r²SCAN0 predicts that tetragonal InTlSe2 has a C33 of 85.8 GPa, a C44 of 11.9 GPa and a C66 of 11.5 GPa. Experimentally, InTlSe2 (I4/mcm) has a C33 of 83.54 GPa (single crystal, ultrasonic pulse-echo overlap), a C44 of 11.88 GPa (single crystal, ultrasonic pulse-echo overlap) and a C66 of 11.24 GPa (single crystal, ultrasonic pulse-echo overlap).
MS2 predicts that AlNb2C MAX phase has a C33 of 310 GPa, a C44 of 150 GPa and a C66 of 116 GPa.
BLYP gives θ-Al2Cu (No. 140) a C33 of 132 GPa, a C44 of 15.8 GPa and a C66 of 30.9 GPa.
rev-vdW-DF2 predicts that diamond cubic Si (No. 227) has a C33 of 153 GPa, a C44 of 75.2 GPa and a C66 of 75.2 GPa. As measured, it has a C33 of 165.7 GPa (single crystal, literature standard; sample axes, axes 1 and 2 not cube axes) and a C44 of 79.6 GPa (diamond, single crystal, pure).
OFR2 predicts that B2 AlNi has a C33 of 224 GPa, a C44 of 130 GPa and a C66 of 130 GPa. In experiments on AlNi (Pm-3m), the C44 is 116.8 GPa (single crystal).
optB86b-vdW gives Bi4Si3O12 (I-43d) a C33 of 146 GPa, a C44 of 50.0 GPa and a C66 of 50.0 GPa.
r²SCAN+rVV10 predicts that rutile NiF2 (No. 136) has a C33 of 228 GPa, a C44 of 44.2 GPa and a C66 of 108 GPa. When it is measured, the C33 is 220.8 GPa (300 K, ultrasonic pulse superposition), the C44 is 46.5 GPa (300 K, ultrasonic pulse superposition) and the C66 is 99.4 GPa (300 K, ultrasonic pulse superposition).
rev-vdW-DF2 predicts that CrOCl (Pmmn) has a C33 of 29.8 GPa, a C44 of 12.9 GPa and a C66 of 43.8 GPa.